Simulation summary

## Nb2Au4Cd3 intermetallic (P-3m1, No. 164)
PET-MAD-S 1.6 (machine-learned potential) results
incompressibility: 123 GPa

## Nb2PtNi intermetallic (P21/m, No. 11)
PET-OMat-S (machine-learned potential) results
remark: without LO-TO splitting
top zone-centre optical mode: 268 1/cm

## zinc titanium oxide ZnTi2O4 (Cmcm, No. 63), constrained to the ZnAl2O4 lattice
PBEsol results
DOS near E_F (about ±0.4 eV): 0.339 states/eV per atom

## MnBGe (P21/m, No. 11)
r2SCAN results
V/N: 10.6 Å³ per atom

## lead vanadium oxide PbVO3 (P21/m, No. 11)
PBEsol+SOC results
net magnetization: 0.20 μB per atom

## Ag2Mo2O7 (P-1), +1% biaxial strain in the (100) plane
r²SCAN+rVV10 results
V/N: 13.3 Å³ per atom
measured: unstrained Ag2Mo2O7 (P-1): volume 13.36 Å³/atom (diffraction)

## IrRhNi2Al4 intermetallic (R-3m, No. 166)
r2SCAN results
enthalpy of formation: -0.85 eV atom⁻¹

## CaB2O3F2 (P31m)
SevenNet-0 (machine-learned potential) results
stiffness matrix element C11: 211.9 GPa
stiffness matrix element C12: 79.50 GPa
stiffness matrix element C13: 6.14 GPa
stiffness matrix element C33: 102.2 GPa
stiffness matrix element C44: -16.24 GPa

## C4H6Cl10Si4 (P-1, No. 2), at p = 2 GPa
rVV10 results
remark: without LO-TO splitting
top zone-centre optical mode: 3004 1/cm

## vanadium molybdenum oxide V2MoO6 (P-31m, No. 162), ε_biax = +1.2% in the (0001) plane
CHGNet 0.3.0 (machine-learned potential) results
E_strained − E_unstrained: 1.791 meV/atom
mean biaxial stress (tension positive): 2.166 GPa

## nickel oxide NiO (Fm-3m, No. 225), AFM, alternating (001) planes
LDA results
remark: doubtful: it includes the strain energy of another functional's geometry
total energy relative to the FM-initialised calculation: -19.33 meV per Ni atom

## B8N3As4Sb (P3m1, No. 156)
HSE06 results
remark: doubtful: it includes the strain energy of another functional's geometry
enthalpy of formation: 0.31 eV atom⁻¹